Computed values

InGaBAlP4 (Pm), -3.6% uniaxial strain parallel to [001]; MACE-MPA-0 (machine-learned potential) (remark: without LO-TO splitting); top optical phonon: 521 cm⁻¹
RbN3 (R-3m); SG4 (remark: without LO-TO splitting); top optical phonon: 2198 cm⁻¹ [experiment: RbN3 (I4/mcm): highest zone-centre phonon = 2008 cm⁻¹ (infrared)]
Ti2NbAl9 intermetallic (Fmmm); GGA-PBEsol (remark: without LO-TO splitting); top optical phonon: 378 cm⁻¹
Al3P2Sb (P3m1), -0.8% uniaxial strain parallel to [11-20]; GGA-PBEsol (remark: without LO-TO splitting); top optical phonon: 433 cm⁻¹
rubidium lithium yttrium chloride (RbLi2YCl6) (R-3), +3.6% shear, axes [0001] and [1-100]; GGA-PBEsol (remark: without LO-TO splitting); top optical phonon: 323 cm⁻¹
cobalt aluminum silicide (CoAlSi) (P21/m), at 3 GPa; HSE (remark: without LO-TO splitting); top optical phonon: 476 cm⁻¹
Mg4Hg2Se4TeS (Cm); r²SCAN (remark: without LO-TO splitting); top optical phonon: 336 cm⁻¹
Sc3ZnGa2 intermetallic (P4/mmm); HSE (remark: without LO-TO splitting); top optical phonon: 231 cm⁻¹
YGaOSe2 (P4/nmm), on the lattice of YInOSe2; HSE (remark: without LO-TO splitting); top optical phonon: 484 cm⁻¹
lead strontium sulfide (Pb2SrS3) (P-3m1); PET-OMAD-S (machine-learned potential) (remark: without LO-TO splitting); top optical phonon: 236 cm⁻¹
B2Al2N3As (Pmm2); r²SCAN (remark: without LO-TO splitting); top optical phonon: 922 cm⁻¹
sodium lithium antimonide (NaLi2Sb) (Amm2); SevenNet-0 (machine-learned potential) (remark: without LO-TO splitting); top optical phonon: 459 cm⁻¹
ZrAgIn (P63/mmc); SevenNet-l3i5 (machine-learned potential) (remark: without LO-TO splitting); top optical phonon: 208 cm⁻¹
gamma′-Co4N, +1% uniaxial strain parallel to [111]; PET-OMat-S (machine-learned potential) (remark: without LO-TO splitting); top optical phonon: 625 cm⁻¹
Ca3SbIBr2 (P4/mmm); r²SCAN (remark: without LO-TO splitting); top optical phonon: 231 cm⁻¹
rubidium sodium iridium fluoride (Rb2NaIrF6) (Fm-3m); GGA-PBEsol (remark: without LO-TO splitting); top optical phonon: 561 cm⁻¹
AgHg2GaTe4 (I-42m), +2.4% biaxial strain in the (001) plane; GGA-PBEsol (remark: without LO-TO splitting); top optical phonon: 190 cm⁻¹
rhenium boride (ReB2) (R-3m), -1.6% equibiaxial strain in (10-10); PET-OMAD-S (machine-learned potential) (remark: without LO-TO splitting); top optical phonon: 955 cm⁻¹
Zr2TiRh (P4/mmm); HSE (remark: without LO-TO splitting); top optical phonon: 238 cm⁻¹
CdZn4S3Te2 (R3m), at 4 GPa; Stillinger-Weber (force field) (remark: without LO-TO splitting); top optical phonon: 460 cm⁻¹
cadmium zinc telluride (CdZnTe2) (Pmm2), -2% equibiaxial strain in (001); HSE (remark: without LO-TO splitting); top optical phonon: 196 cm⁻¹
magnesium platinum selenide (MgPt3Se8) (R-3m); r²SCAN+D3(BJ) (remark: without LO-TO splitting); top optical phonon: 276 cm⁻¹
zirconium titanium bismuth arsenide (Zr3TiBi2As2) (P3m1); GGA-PBEsol (remark: without LO-TO splitting); top optical phonon: 283 cm⁻¹
lead calcium molybdenum oxide (Pb2CaMoO6) (C2/m); SevenNet-0+D3(BJ) (machine-learned potential) (remark: without LO-TO splitting); top optical phonon: 720 cm⁻¹
MgYZn2Hg (I-4m2); vdW-DF-C09 (remark: without LO-TO splitting); top optical phonon: 280 cm⁻¹
HfZrSe2Te2 (C2/m); rVV10 (remark: without LO-TO splitting); top optical phonon: 213 cm⁻¹
In2Ga2AsP3 (R3m), at 2 GPa; GGA-PBEsol (remark: without LO-TO splitting); top optical phonon: 473 cm⁻¹
tin zinc sulfide (SnZnS2) (R-3m); r²SCAN (remark: without LO-TO splitting); top optical phonon: 261 cm⁻¹
rock salt InTe; PET-OMAD-S (machine-learned potential) (remark: without LO-TO splitting); top optical phonon: 88 cm⁻¹
TiPtCu4 intermetallic (F-43m), +3% shear, axes [110] and [001]; r²SCAN (remark: without LO-TO splitting); top optical phonon: 387 cm⁻¹
strontium arsenide (Sr4As) (Pm-3m); GGA-PBEsol (remark: without LO-TO splitting); top optical phonon: 158 cm⁻¹
potassium barium tantalum oxide (KBa2TaO5) (Immm); GGA-PBEsol (remark: without LO-TO splitting); top optical phonon: 674 cm⁻¹